SevenNet-0 (machine-learned potential) predicts that HfN (hafnium nitride) [P63/mmc] has a mean atomic volume of 11.7 A^3/atom. When HfN (Fm-3m) is measured, the volume is 11.53 Å³/atom (diffraction).
r²SCAN predicts that W substituting for Ti in intermetallic TiMn3Ir2Al2 [P-4m2] (1 in 4) (remark: doubtful: it includes the strain energy of another functional's geometry) has an energy of substitution of 2.15 eV.